Computed values

With r2SCAN meta-GGA, we obtain for In4N2AsSb [P-4m2] a lattice constant a of 3.943 Å, a lattice constant c of 11.66 Å, a density of 6.264 g/cm³, a mean distance to the nearest neighbour of 2.359 Å, a shortest distance from As to its first shell of neighbours of 2.575 Å and a longest distance from As to its first shell of neighbours of 2.575 Å.
With DFT (PBEsol), we obtain for PdPt7Sn [Imm2] a lattice constant a of 3.970 Å, a lattice constant b of 8.383 Å, a lattice constant c of 8.322 Å, a density of 19.07 g/cm³ and a mean distance to the nearest neighbour of 2.767 Å.
With HSE06 hybrid DFT, we obtain for Y2NbVO8 [I-4m2] (+1% (110) biaxial strain) a lattice constant a of 7.170 Å, a lattice constant c of 6.526 Å, a density of 4.453 g/cm³, a mean distance to the nearest neighbour of 1.856 Å, a shortest distance from Nb to its first shell of neighbours of 1.832 Å and a longest distance from Nb to its first shell of neighbours of 1.832 Å.
Calculations on Mg2Ni2Si3 [C2/m] with r2SCAN meta-GGA yield a lattice constant a of 9.183 Å, a lattice constant b of 3.770 Å, a lattice constant c of 6.289 Å, a density of 4.278 g/cm³, a mean distance to the nearest neighbour of 2.375 Å and a β of the conventional cell of 116.8 °.
Calculations on B27-TiB (+2.4% (010) biaxial strain) with r2SCAN meta-GGA yield a lattice constant a of 6.251 Å, a lattice constant b of 3.030 Å, a lattice constant c of 4.665 Å, a density of 4.412 g/cm³, a mean distance to the nearest neighbour of 2.089 Å and a shortest distance from Ti to its first shell of neighbours of 2.378 Å. Experimentally, TiB (Pnma) has a = 6.12, b = 3.06, c = 4.56 Å (diffraction, on the paper's own axes). Experimentally, unstrained TiB (Pnma) has a density of 4.57 g/cm³.
With r2SCAN meta-GGA, we obtain for GeSnC [Ima2] (at 9 GPa) a lattice constant a of 2.697 Å, a lattice constant b of 5.743 Å, a lattice constant c of 12.64 Å, a density of 6.897 g/cm³, a mean distance to the nearest neighbour of 1.966 Å and a mean distance from the Sn site to its first shell of neighbours of 2.354 Å.
With r2SCAN meta-GGA, we obtain for Ir4CuNi3 [Fmm2] a lattice constant a of 5.337 Å, a lattice constant b of 8.599 Å, a lattice constant c of 8.879 Å, a density of 16.44 g/cm³ and a mean distance to the nearest neighbour of 2.568 Å.
With r2SCAN meta-GGA, we obtain for TiNi2Al [Fm-3m] a lattice constant a of 5.847 Å, a density of 6.388 g/cm³, a mean distance to the nearest neighbour of 2.532 Å, a shortest distance from Al to its first shell of neighbours of 2.532 Å and a longest distance from Al to its first shell of neighbours of 2.532 Å. Experimentally, it has a = 5.87 Å and a density of 6.38 g/cm³ (DO3).